First-principles data

Compound & Symmetry & Case & Method & Cell volume per atom [Å3/atom] & observed \\
\hline
Al2InAs3 & No. 44 & - & SevenNet-0 (machine-learned potential) & 25.4 & - \\
AlRu7 & No. 225 & - & PBEsol & 13.4 & - \\
AlB2-type chromium diboride & No. 191 & ε_[0001] = +1%, uniaxial & PBEsol & 7.5 & unstrained CrB2 (P6/mmm): volume = 7.82 Å³/atom (diffraction) \\
NbMo2O6 & P42/mnm & +3% biaxial strain in the (100) plane & PBEsol & 11.4 & - \\